Computed values

According to PBEsol, Ga6AsN5 (space group P31m) (+2.4% biaxial strain in the (0001) plane) has a volume per atom of 13.3 A^3/atom. At the LDA level, V3S2 (space group R32) shows a volume per atom of 13.5 A^3/atom. At the EAM (force field) level, CoFe (space group R-3m) shows a volume per atom of 11.3 A^3/atom. In experiments on CoFe (Pm-3m), the volume is 11.66 Å³/atom (diffraction). At the EAM (force field) level, AlCu (space group R-3m) shows a volume per atom of 14.4 A^3/atom. When AlCu (C2/m) is measured, the volume is 14.03 Å³/atom (diffraction).